Simulation summary

According to GGA-PBEsol, monoclinic Y₂OsNiSi₂Ge₂ (Pm, no. 6) has a volume per atom of 17.5 Å³/atom.
At the MS-PBEl level, tetragonal Ti₄Mo₂CoNi (I4/mmm, no. 139) shows a volume per atom of 14.5 Å³/atom.
According to GGA-PBEsol, cubic Ta₃Cr (Fm3̄m, no. 225) has a volume per atom of 16.0 Å³/atom.
At the SevenNet-0 (machine-learned potential) level, trigonal Cu₂SnP₂ (P3̄m1, no. 164) shows a volume per atom of 17.3 Å³/atom.
According to rev-vdW-DF2, triclinic Au₂N₄TeSe (P1, no. 1) has a volume per atom of 24.9 Å³/atom.
According to MS0, orthorhombic BaCaCdPAs (Cmc2₁, no. 36) has a volume per atom of 27.9 Å³/atom.
At the r²SCAN level, monoclinic Co₃NiB₄ (Cm, no. 8) shows a volume per atom of 7.7 Å³/atom.
In experiments on NbAu2 (P6/mmm), the volume is 16.89 Å³/atom (diffraction). At the GGA-PBEsol level, orthorhombic NbAu₂ (Cmmm, no. 65) shows a volume per atom of 16.8 Å³/atom.
At the r²SCAN level, monoclinic Ta₄Nb₄Cr₁₂CoNi₃ (C2/m, no. 12) (remark: doubtful: the cells may be in different spin or electronic states, so their differences needn't come from the stated change) shows a volume per atom of 13.4 Å³/atom.
At the r²SCAN level, triclinic Bi₄Y₃InO₁₂ (P1, no. 1) shows a volume per atom of 15.1 Å³/atom.
At the GGA-PBEsol level, hexagonal BaPdO₃ (P6₃mc, no. 186) shows a volume per atom of 14.8 Å³/atom.
According to HSE, cubic Hf₃TiN (Pm3̄m, no. 221) has a volume per atom of 17.6 Å³/atom.